Simulation summary

Within DD-r2SCANH, rock-salt SrO (Fm-3m) (+3% biaxial strain in the (110) plane, other dimensions held) is found to have a calculated smallest direct gap of 6.011 eV. As measured, unstrained SrO (NaCl type, Fm-3m) has a smallest direct gap of 5.79 eV (single crystal, 2 K, direct gap at X point).
Within LC-ωPBE, PtSn3S7Te (R3m) (+3% [0001] uniaxial strain) is found to have a calculated smallest direct gap of 5.588 eV.
scheelite-type MoBaO4 ((001) in-plane biaxial strain of -3%) was studied in B3PW91, where its calculated smallest direct gap equals 6.095 eV. In experiments on unstrained MoBaO4 (scheelite, I41/a), the optical gap is 4.3 eV (powder, solid-state synthesis at 900 C, crystallite size 154 nm, UV-Vis absorption).
Nb2SrO6 (Pbcn) was studied in DFT-r2SCAN, where its calculated smallest direct gap equals 4.233 eV. Experimentally, Nb2SrO6 (P21/c) has a band gap of 4.18 eV (powder, UV-vis diffuse reflectance absorption edge).